Calculated properties

Crystal	Space group	Case	lab value	Theory	Remark	Result
GeO	P4/nmm	-	-	r2SCAN+rVV10	-	computed energy gap 1.00 eV
Mg2CdCl6	C2/m	-	-	PBE+D3(BJ)	doubtful	hole effective mass m_h* harmonically averaged over directions 2.077 mₑ
CaHfTa2O8	P2	-	-	PBE	-	hole effective mass m_h* harmonically averaged over directions 2.480 mₑ
ordered In0.5Al0.5P0.5As0.5	Pmm2	under biaxial strain of -1.5% in the (001) plane	-	PBEsol	without LO-TO splitting	highest-frequency Γ mode without LO–TO splitting 408 cm⁻¹
MoReSe4	P21/m	-	-	r2SCAN+rVV10	-	density of electronic states g(E) within roughly 0.4 eV on either side of the Fermi level 0.301 states/eV per atom
Pb2CGe	P3m1	-	-	PBEsol	-	atomic volume 24.4 A^3/atom
orthorhombic CaTiO3	Pnma	+1% uniaxial strain along [001], other dimensions held	unstrained CaTiO3 (perovskite, Pnma): band gap 3.56 eV	WC	-	computed energy gap 2.37 eV
AuHg3	Pm-3n	-	-	optB88-vdW	-	enthalpy of formation -0.02 eV per atom
ordered TaW0.5Mo1.5	Amm2	applied [001]–[100] shear of +2.25%	-	PBE	-	density of electronic states g(E) within roughly 0.2 eV on either side of the Fermi level 0.514 states/eV per atom; strain energy per atom 2.833 meV per atom; shear stress 2.447 GPa
HfTaW	Imma	-	-	SevenNet-0 (machine-learned potential)	-	enthalpy of formation -0.10 eV per atom
Fe3NiP4O16	Pm	-	-	r2SCAN	-	max. atomic spin moment m_s 4.160 μB
MgZnGeO4	I212121	+2.4% axial strain in the [010] direction	-	PBE	-	atomic volume 12.6 A^3/atom
CdPbSi2O7	C2	-	-	PBE	-	hole effective mass m_h* harmonically averaged over directions 1.681 mₑ
L10 TiAl	-	under biaxial strain of +1.2% in the (100) plane	-	PBE	-	density of electronic states g(E) within roughly 0.2 eV on either side of the Fermi level 0.915 states/eV per atom; avg. Fermi velocity v_F 3.673 10⁵ m/s; strain energy per atom 2.627 meV per atom; average in-plane stress (tensile positive) 2.515 GPa
LuTaO4	P-4m2	-	-	SevenNet-l3i5 (machine-learned potential)	without LO-TO splitting	highest-frequency Γ mode without LO–TO splitting 676 cm⁻¹
ordered Au3Ga0.5Al0.5H6	R-3m	-	-	SevenNet-l3i5 (machine-learned potential)	-	atomic volume 12.4 A^3/atom
Ba2S3	I41md	+1.5% axial strain in the [001] direction	-	vdW-DF-cx	-	average electron effective mass 0.59 mₑ
Ga2Al2PN3	Amm2	Ama2 site ordering	-	MACE-MPA-0 (machine-learned potential)	-	compression modulus 120 GPa
SrCN2	R-3m	-	-	PET-OMat-S (machine-learned potential)	-	C11 -112.0 GPa; C12 372.6 GPa; C13 71.39 GPa; C33 375.5 GPa; C44 0.33 GPa
CdSnO2	P21/m	-	-	PET-MAD-S 1.6+D3(BJ) (machine-learned potential)	-	atomic volume 16.7 A^3/atom
ordered ZrSn0.5Ge0.5O4	Cmm2	-	-	PBEsol	-	average electron effective mass 0.63 mₑ
MgCdHg3ZnTe6	P1	+1.2% uniaxial strain along [010]	-	PET-OMAD-S (machine-learned potential)	-	strain energy per atom 0.541 meV per atom; axial stress under uniaxial loading (tensile positive) 0.441 GPa
In2O3	R-3	applied [0001]–[11-20] shear of +5.4%	-	r2SCAN	doubtful	hole effective mass m_h* harmonically averaged over directions 1.987 mₑ
zinc-blende Si0.5Sn0.5	-	-	-	PET-OMAD-S (machine-learned potential)	-	enthalpy of formation 0.14 eV per atom
PbZrO3	P4mm	-	-	HSE06	-	computed energy gap 3.19 eV
PbAs2S4	Pnma	at 2 GPa	-	HSE06@PBE	-	computed minimum direct band gap 1.454 eV
scheelite-type ZrSiO4	-	-	volume 9.81 Å³/atom (diffraction)	PET-OMat-S (machine-learned potential)	-	atomic volume 10.1 A^3/atom
Sn5Ge7	C2	under biaxial strain of +1.5% in the (010) plane	-	MACE-MPA-0 (machine-learned potential)	-	strain energy per atom 1.870 meV per atom; average in-plane stress (tensile positive) 0.773 GPa
sinoite (Si2N2O)	-	under biaxial strain of -1.5% in the (001) plane	-	PBE+D4	-	computed energy gap 5.28 eV
Ge2Bi2Te5	Cm	-	-	PBE	doubtful: the gap is so narrow that the bands may be inverted	hole effective mass m_h* harmonically averaged over directions 0.418 mₑ
Sc2AlN3	I4/mmm	-	-	PET-OMAD-S (machine-learned potential)	-	C44 179.8 GPa; Poisson's ratio (Voigt–Reuss–Hill average) 0.185; longitudinal acoustic velocity (polycrystalline average) 10.04 km s⁻¹; polycrystalline transverse sound velocity 6.244 km s⁻¹; Debye temperature Θ_D from the average sound velocity 940.9 K
PdAuSn6Bi2	P2	under biaxial strain of +1.2% in the (100) plane	-	LAK	doubtful	density of electronic states g(E) within roughly 0.2 eV on either side of the Fermi level 0.335 states/eV per atom